DFT results

| Formula | Space group | System | Method | Remark | Result | expt. |
|---|---|---|---|---|---|---|
| TiNb2Ru3 | P-3m1 | (10-10) surface, 3.8 Å film | vdW-DF3-opt2 | - | theoretical band gap 0.0 eV | - |
| tetragonal V<sub>4</sub>W<sub>3</sub> | I4/mmm | neutral vacancy on the W sublattice (v<sub>W</sub>) (14-fold site), 35-atom supercell, V-rich conditions | r2SCAN+SOC | doubtful: it includes the strain energy of another functional's geometry | formation energy 3.6 eV | - |
| CuBSe2 | Pna21 | - | SevenNet-l3i5 (machine-learned potential) | - | G<sub>Hill</sub> 32.31 GPa; Hill-averaged Young's modulus 84.15 GPa; polycrystalline Poisson's ratio ν (Hill average) 0.302; isotropic aggregate V<sub>P</sub> 4.532 km/s; transverse acoustic velocity v<sub>T</sub> in polycrystalline form 2.413 km/s; Θ<sub>D</sub> (elastic) 309.9 K | - |
| tetragonal ZrGa<sub>2</sub>Al(100) | I-4m2 | film thickness 5.8 Å | r2SCAN+SOC | - | γ<sub>surf</sub> 1.7 J/m2 | - |
| HfNiSi | R-3m | neutral Ni vacancy (7-fold site), 36-atom cell, from the pure elements | DFT-r2SCAN | - | formation energy 1.6 eV | - |
| orthorhombic BaLaAgS<sub>3</sub> | Cmcm | - | DFT-HSE06 | - | theoretical largest E<sub>g</sub> near the Fermi energy 2.694 eV; theoretical energy of the lowest unoccupied state relative to the highest occupied state 2.694 eV | - |
| m-GaTe | - | - | HSE06+D3(BJ) | - | theoretical largest E<sub>g</sub> near the Fermi energy 1.536 eV; theoretical energy of the lowest unoccupied state relative to the highest occupied state 1.536 eV | band gap 1.66 eV (monoclinic layered, photoluminescence) |
| tetragonal Nb<sub>2</sub>W(001) | I4/mmm | film thickness 14.6 Å | DFT-HSE06 | - | theoretical band gap 0.0 eV | - |
| tetragonal La<sub>2</sub>Rh<sub>4</sub>AuAs<sub>3</sub> | P-4m2 | neutral vacancy on the Rh sublattice (VRh) (site 3 of 3), 30-atom host supercell | DFT-r2SCAN | - | average outward displacement of the defect's nearest neighbors -0.212 Å; maximum host-atom displacement Δr<sub>max</sub> 0.707 Å | - |
| tetragonal PtPdSn<sub>4</sub> | P4/mmm | substitutional Ag impurity at the Pt site (AgPt), site fraction 1/4 | DFT-r2SCAN | - | density of states within about 0.4 eV of the Fermi energy 0.360 states/eV per atom | - |
| tetragonal Pt<sub>5</sub>NiP | P4/mmm | substitutional As impurity at the P site (AsP), site fraction 1/4 | DFT-r2SCAN | doubtful | density of states within about 0.4 eV of the Fermi energy 0.840 states/eV per atom; electron spin polarization in an energy window around E<sub>F</sub> -43.54 %; net spin magnetization integrated over the cell 7.17 μB; maximum site-projected spin moment 1.134 μB | - |
| tetragonal TiV<sub>4</sub>Mo<sub>3</sub> | P4/mmm | neutral vacancy on the Ti sublattice (v<sub>Ti</sub>), vs. pure elements, 32 atoms/cell | DFT-PBEsol | - | formation energy 3.0 eV | - |
| ScAgTe2O8 | Cmmm | (010) surface, 10.7 Å film | mBEEF | doubtful: the gap is so narrow that the bands may be crossed or inverted | theoretical minimum direct band gap 0.084 eV | - |
| rhombohedral ordered In<sub>0.25</sub>Ga<sub>0.75</sub>P<sub>0.75</sub>As<sub>0.25</sub> | R3m | - | r2SCAN+D4 | - | volume per atom 22 A^3/atom | - |
| cubic MgTiCu<sub>4</sub> | F-43m | neutral vacancy on the Ti sublattice (VTi), vs. pure elements, 24 atoms/cell | MACE-MPA-0 (machine-learned potential) | - | formation energy 0.8 eV | - |
| CsVCl6 | F-43m | (110) surface, 17.7 Å film | DFT-r2SCAN | - | VBM depth below vacuum 7.4 eV | - |